cotunnite-type SnCl2 (Pnma), Al substituting for Sn, 1 in 8; HSE06@PBE; theoretical width of the largest electronic gap close to E_F 1.895 eV; theoretical HOMO-LUMO gap 0.962 eV; total magnetization of the cell 1 μ_B; largest local magnetic moment (spin contribution) 0.135 μ_B [experiment: undoped SnCl2 (Pnma): band gap 3.9 eV (300 K, diffuse reflectance)]
Cs3H2F (P-3m1), neutral vacancy on the H sublattice (VH), cell size N_atoms = 24; DFT (PBEsol); theoretical width of the largest electronic gap close to E_F 2.098 eV; theoretical HOMO-LUMO gap 0.322 eV
LaYS3 (lanthanum yttrium sulfide) (P21/m), P-for-S substitution (PS) (5-fold site), sublattice concentration 1/24; DFT (r2SCAN); theoretical width of the largest electronic gap close to E_F 0.805 eV; theoretical HOMO-LUMO gap 0.805 eV
Cd3In2GeO8 (Cm), neutral vacancy on the O sublattice (VO) (site 7 of 8), cell size N_atoms = 28; hybrid DFT (HSE06); theoretical width of the largest electronic gap close to E_F 1.606 eV; theoretical HOMO-LUMO gap 1.606 eV